At the HSE06 level, BaBiBS4 (space group #2) shows a computed band gap of 2.77 eV. Measurements on BaBiBS4 (C2/m) find a band gap of 2.34 eV (experimental value quoted from Geng et al.). According to r²SCAN+rVV10, Mg3CdTe4 (magnesium cadmium telluride) (space group #215) has a computed band gap of 2.41 eV. As measured, Mg3CdTe4 (alloy, F-43m) has a band gap of 2.8 eV (film). At the r²SCAN level, Sc6SbO12 (space group #148) shows a computed band gap of 0.00 eV. According to r²SCANh, K3B5O8(OH)2 (space group #5) has a computed band gap of 5.71 eV. At the HSE06 level, Mn4Ta2O9 (space group P-3c1) shows a computed band gap of 4.05 eV. As measured, Mn4Ta2O9 (P-3c1) has a band gap of 3.5 eV (powder, UV-vis diffuse reflectance). At the r²SCAN level, Ti5CuGa3 (space group P63/mcm) shows a computed band gap of 0.00 eV. At the DD-RSH-CAM with spin-orbit coupling level, Ba4HfAs4 (barium hafnium arsenide) (space group #137) shows a computed band gap of 1.43 eV. According to G0W0 with spin-orbit coupling, GaGeO3 (space group #162) has a computed band gap of 4.76 eV. According to HSE06, TbSbO4 (space group #2) (remark: 4f levels left out) has a computed band gap of 4.41 eV. According to HSE06, KScTe4 (space group P4/nbm) has a computed band gap of 0.41 eV. At the r²SCANh level, NaBaSbSe3 (space group #14) shows a computed band gap of 2.38 eV. According to HSE06, Li4ZrO4 (space group Cmcm) has a computed band gap of 6.10 eV.